r2SCAN meta-GGA run on Pb2MgSSe2 (Imm2) (remark: without LO-TO splitting) finished: top optical phonon = 217 cm-1
rVV10 run on ordered HfS0.5Se1.5 (P-3m1) (remark: without LO-TO splitting) finished: top optical phonon = 276 cm-1
HSE12s run on Sn3HfO8 (P-4m2), at 2.5 GPa (remark: without LO-TO splitting) finished: top optical phonon = 801 cm-1
MACE-MPA-0 (machine-learned potential) run on ordered Ta0.75Nb0.25AsSe (Pm) (remark: doubtful: it relaxed to a cell whose proportions differ from the given one's by over 8%; without LO-TO splitting) finished: top optical phonon = 216 cm-1
BEEF-vdW run on ScPtGa (P63/mmc), on the lattice of TiPtGa (remark: without LO-TO splitting) finished: top optical phonon = 313 cm-1
DFT (PBEsol) run on InAl4As4Sb (R3m) (remark: without LO-TO splitting) finished: top optical phonon = 372 cm-1
DFT (PBEsol) run on MgMoCu2 (P4/mmm) (remark: without LO-TO splitting) finished: top optical phonon = 268 cm-1
PET-OMAD-S (machine-learned potential) run on MgPt5 (Cmmm) (remark: without LO-TO splitting) finished: top optical phonon = 294 cm-1
HSE06 hybrid DFT run on Ir3Cu (Pmmm) (remark: without LO-TO splitting) finished: top optical phonon = 233 cm-1
PET-MAD-S 1.6 (machine-learned potential) run on ordered SnSi1.5Ge0.5C2 (P3m1), +1% uniaxial strain along [11-20] (remark: without LO-TO splitting) finished: top optical phonon = 860 cm-1
HSE06 hybrid DFT run on PdCuZnAl (F-43m) (remark: without LO-TO splitting) finished: top optical phonon = 257 cm-1
N12 run on CrNi2Ag (P4/mmm), at 10 GPa (remark: without LO-TO splitting) finished: top optical phonon = 316 cm-1
r2SCAN meta-GGA run on AgRu7 (P4/mmm), on the lattice of AgCu7 (remark: without LO-TO splitting) finished: top optical phonon = 329 cm-1
DFT (PBEsol) run on BaTiP2S8 (P-3), +4.5% biaxial strain in the (0001) plane, other dimensions held (remark: without LO-TO splitting) finished: top optical phonon = 590 cm-1
DFT (PBEsol) run on PbBe7S5Se3 (P3m1) (remark: doubtful: differences from other cells or methods may come from unequal k-meshes, smearings or other settings; without LO-TO splitting) finished: top optical phonon = 609 cm-1
CHGNet 0.3.0 (machine-learned potential) run on IrN2 (P21/c) (remark: doubtful; without LO-TO splitting) finished: top optical phonon = 814 cm-1
DFT (PBEsol) run on MnP-type PdSn (remark: without LO-TO splitting) finished: top optical phonon = 189 cm-1
CHGNet 0.3.0+D3(BJ) (machine-learned potential) run on SC16 GaAs (remark: without LO-TO splitting) finished: top optical phonon = 196 cm-1; vs lab value: GaAs (F-43m): highest zone-centre phonon 269 cm⁻¹ (far-infrared ellipsometry)
DFT (PBEsol) run on ordered In0.2Al0.8Sb (Cm) (remark: without LO-TO splitting) finished: top optical phonon = 314 cm-1
DFT (PBEsol) run on AlGeSb (P-3m1) (remark: without LO-TO splitting) finished: top optical phonon = 372 cm-1
DFT (PBEsol) run on HfCuGa (Immm) (remark: without LO-TO splitting) finished: top optical phonon = 263 cm-1
DFT (PBEsol) run on Mg2SO (Cmmm), +5.4% shear strain between [010] and [100] (remark: without LO-TO splitting) finished: top optical phonon = 534 cm-1
DFT (PBEsol) run on Nb2W5 (R-3m), +1% biaxial strain in the (0001) plane (remark: without LO-TO splitting) finished: top optical phonon = 244 cm-1
DFT (PBEsol) run on Mo3Au2 (I4/mmm), on the lattice of Ta3Au2 (remark: without LO-TO splitting) finished: top optical phonon = 244 cm-1